First-principles data

Formula	Symmetry	Case	Method	Result	lab value
ScAuSn	F-43m	on the lattice of LuAuSn	DFT-PBE	modulus of rigidity (Hill average) 36.80 GPa; Young's modulus (Voigt–Reuss–Hill average) 92.49 GPa; C11 97.87 GPa; C12 46.01 GPa; C44 46.54 GPa; polycrystalline Poisson's ratio ν (Hill average) 0.257	-
Nb₂S₅	I4/mmm, no. 139	-	PET-OMAD-S (machine-learned potential)	modulus of rigidity (Hill average) 17.87 GPa; Young's modulus (Voigt–Reuss–Hill average) 48.58 GPa; C11 103.2 GPa; C12 73.58 GPa; C13 44.74 GPa; C33 50.73 GPa	-
ZrNbN₂	P3m1, no. 156	-	PET-OMAD-S (machine-learned potential)	modulus of rigidity (Hill average) 128.5 GPa; Young's modulus (Voigt–Reuss–Hill average) 330.8 GPa; C11 421.1 GPa; C12 148.4 GPa; C13 209.5 GPa; C33 360.5 GPa	-
Pb₂NiMoO₆	Fm3̄m, no. 225	-	PET-OMat-S (machine-learned potential)	modulus of rigidity (Hill average) 56.97 GPa; Young's modulus (Voigt–Reuss–Hill average) 150.4 GPa; C11 203.2 GPa; C12 107.4 GPa; C44 63.99 GPa; polycrystalline Poisson's ratio ν (Hill average) 0.320	-
Sr₂SbCl	P4/mmm, no. 123	-	SevenNet-l3i5 (machine-learned potential)	modulus of rigidity (Hill average) 10.81 GPa; Young's modulus (Voigt–Reuss–Hill average) 28.49 GPa; C11 68.01 GPa; C12 21.68 GPa; C13 8.99 GPa; C33 35.40 GPa	-
perovskite KMgF₃	-	-	DFT (r2SCAN)	modulus of rigidity (Hill average) 53.12 GPa; Young's modulus (Voigt–Reuss–Hill average) 130.7 GPa; C11 154.4 GPa; C12 44.16 GPa; C44 51.81 GPa	shear modulus = 48.86 GPa (cubic perovskite, 298 K, Hill average of single-crystal elastic constants, ultrasonic pulse), C11 = 138.5 GPa (298 K, ultrasonic pulse superposition), C12 = 44.1 GPa (298 K, ultrasonic pulse superposition), C44 = 49.83 GPa
In₂GaAl₂P₅	Cm, no. 8	-	GFN1-xTB (tight binding)	modulus of rigidity (Hill average) 32.81 GPa; Young's modulus (Voigt–Reuss–Hill average) 85.28 GPa	-
IrCu₃Al₈	C2, no. 5	-	MACE-MPA-0 (machine-learned potential)	modulus of rigidity (Hill average) 43.55 GPa; Young's modulus (Voigt–Reuss–Hill average) 116.9 GPa; polycrystalline Poisson's ratio ν (Hill average) 0.342; polycrystalline longitudinal elastic wave velocity vl 5.764 km s⁻¹; polycrystalline transverse sound velocity 2.823 km s⁻¹; θD^el 381.4 K	-
GaB4As5	Cm	-	PET-OMAD-S (machine-learned potential)	modulus of rigidity (Hill average) 84.55 GPa; Young's modulus (Voigt–Reuss–Hill average) 203.9 GPa; polycrystalline Poisson's ratio ν (Hill average) 0.206; theoretical Vickers hardness (Hv, empirical model) 12.77 GPa; polycrystalline longitudinal elastic wave velocity vl 6.526 km s⁻¹; polycrystalline transverse sound velocity 3.972 km s⁻¹	-
SnSi₅	P31m, no. 157	-	PET-OMat-S (machine-learned potential)	modulus of rigidity (Hill average) 48.15 GPa; Young's modulus (Voigt–Reuss–Hill average) 118.9 GPa; C11 141.9 GPa; C12 46.25 GPa; C13 31.95 GPa; C33 168.1 GPa	-
TaMo3N4	C2/m	-	PET-OMAD-S (machine-learned potential)	modulus of rigidity (Hill average) 204.2 GPa; Young's modulus (Voigt–Reuss–Hill average) 508.8 GPa	-
ZrSe₂	P2₁/c, no. 14	-	rVV10	modulus of rigidity (Hill average) 27.78 GPa; Young's modulus (Voigt–Reuss–Hill average) 70.45 GPa; polycrystalline Poisson's ratio ν (Hill average) 0.268; polycrystalline longitudinal elastic wave velocity vl 3.932 km s⁻¹; polycrystalline transverse sound velocity 2.215 km s⁻¹	-
Au₃TaS₂Te₂	Cmm2, no. 35	-	MACE-MPA-0 (machine-learned potential)	modulus of rigidity (Hill average) 9.65 GPa; Young's modulus (Voigt–Reuss–Hill average) 24.91 GPa; polycrystalline Poisson's ratio ν (Hill average) 0.291; polycrystalline longitudinal elastic wave velocity vl 2.027 km s⁻¹; polycrystalline transverse sound velocity 1.101 km s⁻¹; θD^el 119.8 K	-
Al₄C₂Si	R3m, no. 160	-	PET-MAD-S 1.6 (machine-learned potential)	modulus of rigidity (Hill average) 34.74 GPa; Young's modulus (Voigt–Reuss–Hill average) 93.68 GPa; C11 167.1 GPa; C12 58.04 GPa; C13 70.69 GPa; C33 199.9 GPa	-
Ba₂PbAs₂	Cmc2₁, no. 36	-	MACE-MPA-0 (machine-learned potential)	modulus of rigidity (Hill average) 14.38 GPa; Young's modulus (Voigt–Reuss–Hill average) 37.38 GPa; polycrystalline Poisson's ratio ν (Hill average) 0.300; polycrystalline longitudinal elastic wave velocity vl 2.904 km s⁻¹; polycrystalline transverse sound velocity 1.552 km s⁻¹; θD^el 157.5 K	-
MgGeN₂	R3m, no. 160	-	PET-OMat-S (machine-learned potential)	modulus of rigidity (Hill average) 69.96 GPa; Young's modulus (Voigt–Reuss–Hill average) 176.9 GPa; C11 239.1 GPa; C12 84.04 GPa; C13 49.19 GPa; C33 283.9 GPa	-
Hg₅S₂Se₂Te	C222, no. 21	-	PET-OMat-S (machine-learned potential)	modulus of rigidity (Hill average) 14.74 GPa; Young's modulus (Voigt–Reuss–Hill average) 39.56 GPa; highest zone-center phonon frequency of the computed cell 239.1 cm^-1; energy measured from that of the Imm2 ordering with an unlike-pair fraction of 29% -0.287 meV atom⁻¹; polycrystalline Poisson's ratio ν (Hill average) 0.342; polycrystalline longitudinal elastic wave velocity vl 2.881 km s⁻¹	-
Zn4SSe2Te	P3m1	-	MACE-MPA-0 (machine-learned potential)	modulus of rigidity (Hill average) 22.67 GPa; Young's modulus (Voigt–Reuss–Hill average) 59.60 GPa; C11 83.87 GPa; C12 41.07 GPa; C13 31.16 GPa; C33 107.7 GPa	-
BiSbSe₃	R3m, no. 160	-	PET-OMAD-S+D3(BJ) (machine-learned potential)	modulus of rigidity (Hill average) 24.65 GPa; Young's modulus (Voigt–Reuss–Hill average) 63.40 GPa; C11 81.52 GPa; C12 27.41 GPa; C13 39.28 GPa; C33 69.58 GPa	-
3C-SiC	-	-	PBEsol+D3	modulus of rigidity (Hill average) 187.7 GPa; Young's modulus (Voigt–Reuss–Hill average) 440.7 GPa; C11 394.8 GPa; C12 140.7 GPa; C44 243.7 GPa	shear modulus = 186 GPa (β), Young's modulus = 480 GPa (β (3C), single crystal, whiskers, along whisker axis), C11 = 395 GPa (3C, single crystal), C12 = 142 GPa (β, single crystal, 298 K), C44 = 256 GPa (β, single crystal, 298 K)
Ba₂SrSn₃O₉	P3̄m1, no. 164	-	rigid-ion Morse (force field)	modulus of rigidity (Hill average) 91.88 GPa; Young's modulus (Voigt–Reuss–Hill average) 230.0 GPa; C11 278.8 GPa; C12 93.22 GPa; C13 91.16 GPa; C33 279.3 GPa	-
BiSc₂N₃	Immm, no. 71	-	PET-MAD-S 1.6+D3(BJ) (machine-learned potential)	modulus of rigidity (Hill average) 117.5 GPa; Young's modulus (Voigt–Reuss–Hill average) 288.0 GPa	-
Zn₂SnGeO₆	R3, no. 146	-	rigid-ion Morse (force field)	modulus of rigidity (Hill average) 71.80 GPa; Young's modulus (Voigt–Reuss–Hill average) 188.1 GPa; C11 332.5 GPa; C12 131.2 GPa; C13 80.42 GPa; C33 258.9 GPa	-
AlN	P6₃/mmc, no. 194	started as NiAs type	PET-OMAD-S+D3(BJ) (machine-learned potential)	modulus of rigidity (Hill average) 203.9 GPa; Young's modulus (Voigt–Reuss–Hill average) 484.8 GPa; energy relative to zinc blende 184.8 meV atom⁻¹; polycrystalline Poisson's ratio ν (Hill average) 0.189; polycrystalline longitudinal elastic wave velocity vl 11.38 km s⁻¹; polycrystalline transverse sound velocity 7.051 km s⁻¹	AlN (P63mc): shear modulus = 131 GPa (ceramic, average over several tests, plate impact tests), longitudinal speed of sound = 10500 m/s (ceramic); AlN (hexagonal, P63mc): Young's modulus = 350 GPa (ceramic), Poisson's ratio = 0.25 (ceramic); AlN (wurtzite, P63mc): transverse speed of sound = 6333 m/s